Formula; Space group; System; Theory; Cell volume per atom [Å³ per atom]; observed
cubic ordered Mg2Si0.25Ge0.75; Pm-3m, cubic; -; DFT-LDA; 21; -
Cd3Pb; Pm-3m; -; r2SCAN meta-GGA; 25; -
hexagonal close-packed Mg; -; at 2 GPa; DFT (PBE); 22; Mg (P63/mmc) at ambient pressure: volume 23.24 Å³/atom (diffraction)
LiMgAs; F-43m; at 20 GPa; PET-OMat-S (machine-learned potential); 15; -
GaBP2; R3m; -; PET-OMAD-S (machine-learned potential); 16; -
rhombohedral PbCdSe2; R-3m, rhombohedral; -; revPBE; 28; -
B4 ZnO; -; -; PW91; 12; volume 11.90 Å³/atom (293 K, diffraction)
tetragonal ordered Ga0.5Al0.5P; P-4m2, tetragonal; -; GFN1-xTB (tight binding); 22; -
zinc-blende GaSb; -; -; DFT (PBEsol); 29; -
alpha-Pt2Si; -; +1% biaxial strain in the (001) plane; r2SCAN meta-GGA; 16; unstrained Pt2Si (I4/mmm): volume 15.49 Å³/atom (diffraction)
MgCu2-type LuAl2; -; -; PET-OMat-S (machine-learned potential); 19; -
Hf2Ge; I4/mcm; +1.2% biaxial strain in the (001) plane; PET-OMAD-S (machine-learned potential); 19; -